With PBEsol, we obtain for Mg2Pd2Sn (space group Immm, No. 71) a formation energy of -0.55 eV/atom. With SevenNet-l3i5 (machine-learned potential), we obtain for Sc2N (space group P-3m1, No. 164) an elastic constant C44 of 38.27 GPa and a Poisson's ratio (Hill average) of 0.300. Calculations on MgZn2Te3 (space group Cmc2_1, No. 36) with HSE06 yield a lowest optical phonon at the zone centre (negative if imaginary) of 42.10 cm⁻¹. With MGGAC, we obtain for BaCu2O2 (space group I4_1/amd, No. 141) (applied [001]–[100] shear of +2.25%) a computed smallest direct gap of 1.525 eV. Calculations on CsAlO2 (space group I4_1/amd, No. 141) with mBEEF yield a formation energy of -2.80 eV/atom. Calculations on Sb3InSe2S2Te2 (space group Cm, No. 8) with M05-2X yield a computed smallest direct gap of 2.543 eV. Calculations on Cs2RbGaF6 (space group Fm-3m) with PBEsol yield a static dielectric constant of 9.7. Calculations on TiPSe (space group Immm, No. 71) with r²SCAN+SOC yield a volume of 16.7 Å³/atom. Calculations on Ti4Ga3Hg (space group I4/mmm, No. 139) with PBEsol yield a bulk modulus of 129 GPa. Calculations on akimotoite (MgSiO3) (uniaxial [0001] strain of +4.5%) with HSE06+BSE yield a refractive index at 589 nm with excitons of 1.780. Experimentally, unstrained MgSiO3 (clinoenstatite) has a refractive index of 1.66 (at 589 nm, single value). Calculations on Ag3Al2GaSe6 (space group C2, No. 5) with rSCAN yield a hole mass (harmonic mean over directions) of 0.326 m_e. Calculations on KSrCO3F (space group P-6m2, No. 187) with AM05 yield a computed band gap of 4.26 eV. As measured, it has an optical gap of 6.36 eV (single crystal, UV transmission cut-off wavelength). Calculations on Ti2TaGe (space group Fm-3m, No. 225) with PBEsol yield a lowest optical phonon at the zone centre (negative if imaginary) of 147.5 cm⁻¹, an electron-phonon coupling constant λ of 0.444 and an electrons' mean free path at 300 K of 3.594 nm. With PET-MAD-S 1.6 (machine-learned potential), we obtain for Hf2ZrRh (space group P4/mmm, No. 123) (uniaxial [110] strain of +0.8%) a volume of 19.9 Å³/atom. With PBEsol, we obtain for Rh2Ni3 (space group Immm, No. 71) ((100) in-plane biaxial strain of -0.5%) a lowest optical phonon at the zone centre (negative if imaginary) of 106.9 cm⁻¹. Calculations on K3SeO4H (space group P-43m, No. 215) with r²SCAN+D4 yield a lowest optical phonon at the zone centre (negative if imaginary) of 60.20 cm⁻¹, a mean electronic relative permittivity of 2.410, a long-wavelength refractive index (mean over directions) of 1.552 and a birefringence (extraordinary less ordinary index) of 0.000. Calculations on HfPdAgSi2 (space group I-4m2, No. 119) with HSE06 yield a density of states within about 0.2 eV of the Fermi level of 0.230 states/eV per atom. With r2SCAN, we obtain for NaTl2InBr4 (space group P2/m) a formation energy of -1.19 eV/atom. With PBEsol, we obtain for Ba2SeH2 (space group P-3m1, No. 164) a formation energy of -1.12 eV/atom. With r2SCAN, we obtain for Cd4Hg2S4TeSe (space group P1, No. 1) a computed band gap of 0.59 eV. With PET-OMAD-S (machine-learned potential), we obtain for BaMgSi (space group Pnma, No. 62) (remark: without LO-TO splitting) a highest zone-center phonon of 251 cm-1. With PET-OMAD-S (machine-learned potential), we obtain for In3AlAs4 (space group R3m) a volume of 26.9 Å³/atom. Calculations on 8H-SiC (space group P63mc) (+1% biaxial strain in the (0001) plane) with HSE06 yield a computed smallest direct gap of 3.874 eV. In experiments on unstrained SiC (3C, F-43m), the smallest direct gap is 6.0 eV (298 K). With HSE06, we obtain for CsNaSe (space group P-6m2, No. 187) (fixed CsNaS cell) a computed smallest direct gap of 2.803 eV. Calculations on CsLiS (space group P4/nmm) with PBEsol yield a density of 3.797 g/cm³, a mean distance to the nearest neighbour of 2.827 Å, a lattice constant a of 4.416 Å, a lattice constant c of 7.710 Å and a mean distance from the Li site to its 4 nearest neighbours of 2.535 Å. With r2SCAN, we obtain for CaIn2P2 (space group R-3m, No. 166) (remark: without LO-TO splitting) a highest zone-center phonon of 286 cm-1. Calculations on Ti6N (space group Cmmm, No. 65) with MACE-MPA-0 (machine-learned potential) yield a shear modulus (Hill average) of 59.54 GPa, a Young's modulus (Hill average) of 155.6 GPa, a Poisson's ratio (Hill average) of 0.307, a longitudinal speed of sound in a polycrystal of 6.721 km/s, a transverse speed of sound in a polycrystal of 3.547 km/s and an elastic Debye temperature of 477.7 K. Calculations on GeH (space group P-3m1) (on the lattice of SiH) with MN12-SX yield a computed smallest direct gap of 1.350 eV. With LDA, we obtain for RbBrCl2 (space group P6_3/mmc, No. 194) a volume of 41.3 Å³/atom. With rVV10, we obtain for Zr2SSeTe2 (space group P3m1) (remark: without LO-TO splitting) a highest zone-center phonon of 292 cm-1. Calculations on BaZrF6 (space group Cmme) with r2SCAN yield a formation energy of -4.17 eV/atom. With GFN1-xTB (tight binding), we obtain for GeSi5 (space group Imm2, No. 44) (uniaxial [001] strain of +2%) a volume of 22.5 Å³/atom.